Computed values

Crystal & Symmetry & System & Functional & Remark & Result & experiment \\
\hline
PbSnSTe & P21/m & (010) surface, 10.8 Å film & HSE & - & surface energy 0.25 J/m² & - \\
In2HfO5 & Cmcm, no. 63 & (001) face, 10.7 Å film & GGA-PBEsol & - & calculated band gap 2.04 eV & - \\
RuB & P63/mmc, no. 194 & (10-10) face, 7.4 Å film & HSE12s & - & density of states within about 0.2 eV of the Fermi level 0.353 states/eV per atom & - \\
B1 ZrC & - & substitutional F impurity at the C site, 1 in 16 & GGA-PBEsol & - & density of states within about 0.4 eV of the Fermi level 0.216 states/eV per atom & - \\
Ta2WGe6 & C222 & (001) surface, 20.1 Å film & r²SCAN & - & work function 4.31 eV & - \\
YCu3Ga2 & P63/mmc, no. 194 & substitutional Si impurity at the Ga site, 1 in 12 & r²SCAN & - & lattice constant a 4.094 Å; lattice constant c 13.18 Å; mean distance from the doped site to its 10 nearest neighbours 2.660 Å; change in volume per atom -0.511 % & - \\
CuZn2AlTe4 & I-42m, no. 121 & substitutional Pb impurity at the Al site, 1 in 5 & SOGGA & doubtful: it includes the strain energy of another functional's geometry & substitution energy 1.36 eV & - \\
TaNb2C2 & R-3m & (11-20) surface, 9.4 Å film & r2SCAN+SOC & - & surface energy 3.33 J/m² & - \\
GeSi2 & Pmna, no. 53 & substitutional Al impurity at the Si site (next to 4 Si), 1 in 16 & HSE & doubtful: the k-points may have missed a band edge, or a crossing of bands & calculated widest gap near the Fermi level 0.871 eV & - \\
Sr2PdGa10 & I4/mmm, no. 139 & (101) face, 8.6 Å film & r²SCAN & - & work function 4.03 eV & - \\
YScInN3 & P2/m, no. 10 & substitutional O impurity at the N site (next to 3 In, 1 Sc and 2 Y), 1 in 12 & LDA & - & calculated widest gap near the Fermi level 1.035 eV; calculated gap between filled and empty levels 0.000 eV & - \\
MgPb3S3Se & Cm, no. 8 & (010) face, 4.1 Å film & MACE-MPA-0 (machine-learned potential) & - & surface energy 0.16 J/m² & - \\
MoO3-II & P21/m, no. 11 & - & rVV10 & - & lattice constant a 3.944 Å; lattice constant b 3.715 Å; lattice constant c 7.243 Å & a = 3.954, b = 3.687, c = 7.095 Å (on the paper's own axes) \\
Lu2MoO6 & I-42m, no. 121 & - & r2SCAN+rVV10 & - & mean electron effective mass 2.58 electron masses & - \\
CaRh2Ge2 & I4/mmm & Hf substituting for Ca, 1 in 5 & HSE & - & substitution energy 1.24 eV & - \\
Rb2ZrBr6 & Fm-3m, no. 225 & (111) face, 6.1 Å film & GGA-PBEsol & - & electron affinity 3.54 eV & - \\
NbFeRh6 & P4/mmm, no. 123 & substitutional Mn impurity at the Fe site, 1 in 4 & r2SCAN+rVV10 & doubtful: it includes the strain energy of another functional's geometry & substitution energy -0.54 eV & - \\
NaSrAs & F-43m, no. 216 & neutral Na monovacancy, 24-atom cell, from the pure elements & BEEF-vdW & - & formation energy 1.81 eV & - \\
Ba2Pt6SiAs & R-3m, no. 166 & - & rev-vdW-DF2 & - & calculated band gap 0.00 eV & - \\
InGa4BAs6 & Pm, no. 6 & - & PBEsol0 & - & calculated band gap 1.37 eV & - \\
HfZrBi & I4mm & - & TM & doubtful: it includes the strain energy of another functional's geometry & formation energy -0.31 eV per atom & - \\
Ir6CoNi & C2/m, no. 12 & - & GGA-PBEsol & - & density of states within about 0.4 eV of the Fermi level 1.174 states/eV per atom; spin polarisation near the Fermi level -0.93 %; largest spin moment on one atom 1.044 μB & - \\
Ti5In & Amm2, no. 38 & - & HSE & - & calculated band gap 0.00 eV & - \\
In3Ga4P7 & R3m, no. 160 & neutral P-on-Ga antisite (site 1 of 4), 42-atom cell, from the pure elements & r2SCAN+D3(BJ) & doubtful: it includes the strain energy of another functional's geometry & formation energy 2.97 eV & - \\